Computed values

1. trigonal InAl5As6 (space group #156): DFT (PBEsol) (remark: doubtful) average volume per atom 23.7 Å^3/atom
2. trigonal gadolinium scandate (space group #164): MACE-MPA-0 (machine-learned potential) average volume per atom 12.9 Å^3/atom; vs lab value: GdScO3 (Pnma): volume = 12.47 Å³/atom (diffraction)
3. Hg2ZnTe3 (space group Imm2): PBEsol+D3 average volume per atom 32.3 Å^3/atom
4. monoclinic HfZr5N6O3 (space group #8): MACE-MPA-0+D3(BJ) (machine-learned potential) average volume per atom 12.2 Å^3/atom
5. tetragonal SrSbP (space group #129): r2SCAN meta-GGA average volume per atom 29.2 Å^3/atom
6. hexagonal RuIr (space group #187): DFT (PBEsol) average volume per atom 13.7 Å^3/atom
7. tetragonal AgPb4O4Cl (space group #85): rev-vdW-DF2 average volume per atom 21.4 Å^3/atom; vs lab value: volume = 21.02 Å³/atom (diffraction)
8. Ga4AlSb5 (space group R3m): DFT (PBEsol) average volume per atom 28.6 Å^3/atom
9. monoclinic MoReS4 (space group #12): PBE+D3(BJ) average volume per atom 17.0 Å^3/atom
10. MnP (space group Pnma): DFT (PBEsol) average volume per atom 11.4 Å^3/atom; vs lab value: volume = 12.34 Å³/atom (diffraction)
11. rock-salt aluminum nitride: DFT-LDA average volume per atom 8.1 Å^3/atom; vs lab value: AlN (P63mc): volume = 10.43 Å³/atom (diffraction)
12. monoclinic ZrSnO4 (space group #14): rigid-ion Morse (force field) average volume per atom 11.4 Å^3/atom
13. tetragonal HfTi2N3 (space group #139): PET-OMat-S (machine-learned potential) average volume per atom 10.4 Å^3/atom
14. tetragonal YCu2Ge2 (space group #139): DFT (PBEsol) average volume per atom 16.4 Å^3/atom
15. rhombohedral NiPt (space group #166): MACE-MPA-0 (machine-learned potential) average volume per atom 13.6 Å^3/atom
16. hexagonal ZrWN2 (space group #187): PET-OMAD-S (machine-learned potential) average volume per atom 12.5 Å^3/atom